Simulation summary

r²SCAN run on β-K3AlF6 (I4/m) finished: lattice constant a = 13.248 Å, lattice constant c = 8.560 Å
r2SCANh run on LiNb3O8 (P21/c) finished: lattice constant a = 7.468 Å, lattice constant b = 5.012 Å, lattice constant c = 15.288 Å, cell angle β = 107.32 degrees; vs measured: a = 7.459, b = 5.034, c = 15.27 Å (crystal structure determination, on the paper's own axes)
PET-MAD (a learned potential that was trained on r2SCAN), at its own relaxed structure and not DFT's run on trigonal Pd2In3 (P-3m1) finished: formation energy = -0.56 eV per atom; vs measured: formation enthalpy = -285 kJ/mol, or -0.591 eV per atom (at 300 K, by direct drop calorimetry)
OFR2 run on Ni3S4 (Fd-3m) finished: formation energy = -0.47 eV per atom; vs measured: formation enthalpy = -301.2 kJ/mol (298 K)
MS2 run on cubic BaB6 (Pm-3m) finished: elastic constant C33 = 416 GPa, elastic constant C44 = 113 GPa, elastic constant C66 = 113 GPa
GGA-PBE run on Fe2Mo3O8 (P63mc) finished: formation energy = -1.64 eV per atom
vdW-DF-cx run on monoclinic NaBa2Cu3S5 (C2/m) finished: volume = 20.7 Å³ per atom; vs measured: volume = 21.12 Å³/atom (150 K, diffraction)
r2SCAN+D4 run on monoclinic K3GdF6 (P2_1/c) finished: volume = 18.7 Å³ per atom
HSE06 with spin-orbit coupling run on monoclinic SrCrO4 (P2_1/c), on the r2SCAN structure finished: calculated band gap = 4.28 eV; vs measured: band gap = 2.44 eV (powder, UV-visible diffuse reflectance)
AM05 run on D023 HfAl3 (I4/mmm) finished: volume = 16.8 Å³ per atom
HSE06+D3 run on half-Heusler LuPtBi finished: lattice constant a = 6.510 Å; vs measured: a = 6.58 Å (half-Heusler (MgAgAs type), single crystal, X-ray diffraction)
rev-vdW-DF2 run on rock-salt TiN (Fm-3m) finished: magnetic moment = 0.00 μB per atom